DFT results

compound & symmetry & system & theory & remark & result & observed \\
\hline
W$_{2}$Fe$_{6}$SiGe$_{3}$ & I4mm, #107 & +1.2% biaxial strain in the (001) plane & PET-OMAD-S (machine-learned potential) & - & volume 12 Å³/atom & - \\
ScMnNS & P4/mmm, #123 & - & mBEEF & - & magnetic moment per atom 1.1 μ_B/atom & - \\
Ir3Ni2Cu & P3m1 & on the lattice of Co3Ni2Cu & r2SCAN & - & D(E) averaged from about 0.2 eV below to about 0.2 eV above E$_{F}$ 0.979 states/eV per atom & - \\
C$_{5}$H$_{4}$O$_{3}$ & P2$_{1}$/c, #14 & at 6 GPa & HSE06+D3 & - & calculated E$_{g}$^dir 4.341 eV; hole conductivity effective mass (directional harmonic mean) 3.194 m₀ & - \\
CaTaNbIr$_{3}$ & I4/mmm, #139 & - & PET-OMat-S (machine-learned potential) & - & frequency of the lowest Γ-point optical mode (negative values denote imaginary frequencies) 50.21 cm^-1 & - \\
WNbSeTe$_{3}$ & P3m1, #156 & +0.75% shear strain between [1-100] and [11-20] & r²SCAN+rVV10 & - & D(E) averaged from about 0.4 eV below to about 0.4 eV above E$_{F}$ 0.460 states/eV per atom; strain-induced change in total energy 0.179 meV/atom; σ$_{shear}$ 0.293 GPa & - \\
H$_{4}$MnAs$_{3}$NS$_{6}$ & R3, #146 & - & HSE06 & - & a 9.281 angstrom; cell parameter along the c axis 11.36 angstrom; mass per unit volume 2.882 g/cm3; mean NN distance 1.843 angstrom & a = 9.187, c = 10.854 Å (93 K, diffraction) \\
SrMg6Zn4 & P-6m2 & - & PBEsol & without LO-TO splitting & highest-frequency Γ mode without LO–TO splitting 271 cm^-1 & - \\
Ag$_{3}$Ga$_{2}$InSeS$_{5}$ & P1, #1 & - & PET-OMat-S (machine-learned potential) & - & Voigt–Reuss–Hill shear modulus 18.33 GPa; E$_{VRH}$ 49.50 GPa; Poisson's ratio (Voigt–Reuss–Hill average) 0.350; longitudinal wave velocity of the polycrystalline aggregate 4.083 km/s; aggregate shear-wave velocity V$_{S}$ 1.960 km/s; θ$_{D}$ from the mean sound velocity 228.4 K & - \\
MgSn5O6 & P4mm & - & rev-vdW-DF2 & - & calculated E$_{g}$ 0.7 eV & - \\
CsK3S2 & Ibam & - & HSE06 & - & mass per unit volume 2.353 g/cm3; mean NN distance 3.236 angstrom; a 7.628 angstrom; cell length b 15.22 angstrom; cell parameter along the c axis 7.640 angstrom & - \\
Ti$_{5}$TeS$_{3}$ & Cm, #8 & - & r2SCAN & - & D(E) averaged from about 0.2 eV below to about 0.2 eV above E$_{F}$ 0.733 states/eV per atom & - \\
chromous oxide & P4$_{2}$/mmc, #131 & -1.6% biaxial strain in the (001) plane & HSE06 & - & maximum local spin moment 3.398 μ_B & - \\
Hf$_{3}$SSe$_{5}$ & P31m, #157 & - & r2SCAN & doubtful: it includes the strain energy of another functional's geometry & heat of formation -1.6 eV per atom & - \\
MoCu$_{2}$Al & P4/mmm, #123 & - & HSE06 & - & heat of formation 0.0 eV per atom & - \\
USn & R$\bar{3}$m, #166 & - & MACE-MPA-0 (machine-learned potential) & - & frequency of the lowest Γ-point optical mode (negative values denote imaginary frequencies) 71.92 cm^-1 & - \\
Cs3KRb2O6 & Imm2 & +2.4% biaxial strain in the (001) plane & HSE06 & - & distance from rubidium to the furthest atom in its first coordination sphere 3.171 angstrom; out-of-plane strain ε$_{⊥}$ for the (001) orientation -1.203 % & - \\
CsRbNiC$_{2}$ & P$\bar{6}$m2, #187 & - & MACE-MPA-0 (machine-learned potential) & - & heat of formation 0.1 eV per atom & - \\
palladium monosulfide & P6$_{3}$/mmc, #194 & -1% biaxial strain in the (0001) plane & r2SCAN & - & calculated E$_{g}$ 0.0 eV & PdS (P42/m): band gap = 1.6 eV (approximate, n-type) \\
MoOs$_{3}$ & Pmmn, #59 & - & r²SCAN+rVV10 & - & D(E) averaged from about 0.2 eV below to about 0.2 eV above E$_{F}$ 0.753 states/eV per atom & - \\
YSc$_{4}$GaN$_{6}$ & P3m1, #156 & on the lattice of YSc4InN6 & HSE06 & - & calculated E$_{g}$^dir 2.229 eV; Voigt–Reuss–Hill shear modulus 93.09 GPa; E$_{VRH}$ 236.7 GPa; C11 350.1 GPa; C12 107.9 GPa; C13 60.10 GPa & - \\
In$_{5}$GaS$_{8}$ & I$\bar{4}$, #82 & - & r2SCAN & - & heat of formation -0.7 eV per atom & - \\
L12 NbRu3 & Pm-3m & - & LDA & doubtful: it includes the strain energy of another functional's geometry & heat of formation -0.1 eV per atom & - \\
Fe2Ni5Zn & I4/mmm & - & r2SCAN & - & magnetic moment per atom 1.0 μ_B/atom & - \\